Simulation summary

We ran MACE-MPA-0 (machine-learned potential) on RuCo (#166) (remark: not the ground state) and found that its average volume per atom is 12.6 Å³/atom.
When Na2ZnSiSe4 (P-3m1) is calculated with PBEsol+D3(BJ) (remark: doubtful), the N(E) within ~0.2 eV of EF is 0.456 states/eV per atom.
We ran r2SCAN+D3(BJ) on In4Se3S (P3m1) and found that its calculated lowest direct bandgap is 0.907 eV.
When Sr4AgCuO8 (#12) (-4.5% biaxial strain parallel to (001), zero out-of-plane strain) is calculated with DFT-PBE, the calculated VBM–CBM gap is 0.00 eV.
When Hf8O13 (#148) is calculated with PET-MAD-S 1.6+D3(BJ) (machine-learned potential), the average volume per atom is 14.0 Å³/atom.
When ordered Cd0.5Zn0.5O (#8) (biaxially strained by -3% in the (001) plane) is calculated with DFT-r2SCAN, the average in-plane stress (tensile positive) is -3.884 GPa.
We ran DFT-PBE on InSc2AlN4 (#10) and found that its average volume per atom is 11.2 Å³/atom.
We ran DFT-PBE on VTaNbC3 (P3m1) and found that its density of states at the Fermi energy is 0.397 states/eV per atom.
We ran DFT-r2SCAN on Hf4CoIr3Sb4 (#215) (-3% uniaxial strain parallel to [111]) and found that its electron effective mass m* is 1.75 m₀.
We ran PET-OMat-S (machine-learned potential) on RbKS3 (Cmc21) (+1.5% uniaxial strain along [001]) and found that its average volume per atom is 30.4 Å³/atom.
We ran DFT (LDA) on BeMg3Hg3S7 (#160) (biaxially strained by +0.5% in the (0001) plane) and found that its electron effective mass m* is 0.12 m₀.
When ordered Sn0.5Ge0.5 (#119) (biaxially strained by +0.5% in the (110) plane) is calculated with DFT (LDA), the average volume per atom is 22.2 Å³/atom.
We ran DFT-PBEsol on HfTa4C5 (#166) and found that its N(E) within ~0.2 eV of EF is 0.272 states/eV per atom.
When a nanosheet of NbSSe is calculated with revPBE, the N(E) within ~0.2 eV of EF is 0.898 states/eV per atom.
We ran PBE0 on Mg3P2 (#164) and found that its calculated lowest direct bandgap is 3.309 eV. In experiments on Mg3P2 (Ia-3), the band gap is 1.6 eV (approximate value).
When PbGeCO (#156) is calculated with rev-vdW-DF2, the density is 7.864 g/cm^3, the average nearest-neighbor distance is 2.065 Å, the lattice parameter a is 3.330 Å, the c-axis lattice parameter is 6.768 Å and the ⟨dNN⟩ (Ge site, 4-fold coordination) is 1.961 Å.
We ran DFT (LDA) on trigonal Te (#152) (at 8 gigapascals) (remark: without LO-TO splitting) and found that its ω_max(Γ) is 116 1/cm. As measured, Te (trigonal, P3121) at ambient pressure has a highest zone-centre phonon of 140 cm⁻¹ (300 K, Raman scattering).
When ordered Hf0.5Zr0.5O2 (#7) (biaxially strained by -1% in the (001) plane) is calculated with GLLB-SC, the directionally averaged hole effective mass (harmonic mean) is 1.539 m₀.
When SnPbSeTe (#160) (-1.2% uniaxial strain parallel to [0001]) is calculated with rev-vdW-DF2, the average volume per atom is 30.7 Å³/atom.
We ran SevenNet-l3i5 (machine-learned potential) on Ba2OFCl (Cmme) and found that its ΔEf is -2.96 eV atom⁻¹.
When Y4AgHg2Ga (#166) is calculated with DFT-PBEsol, the ΔEf is -0.54 eV atom⁻¹.
We ran DFT-PBEsol on PbCuS2 (#123) and found that its N(E) within ~0.2 eV of EF is 0.528 states/eV per atom and its average Fermi velocity is 5.299 10⁵ m/s.
When TeSe5 (#3) is calculated with PBE+D3(BJ), the density is 5.667 g/cm^3 and the average nearest-neighbor distance is 2.490 Å.
We ran DFT-PBE on K2Mn2O3 (#14) (biaxially strained by -0.75% in the (100) plane) and found that its lattice parameter a is 6.104 Å, its unit-cell parameter b is 6.404 Å, its c-axis lattice parameter is 6.502 Å, its density is 3.400 g/cm^3, its average nearest-neighbor distance is 2.217 Å and its d_min(O–first shell) is 2.011 Å.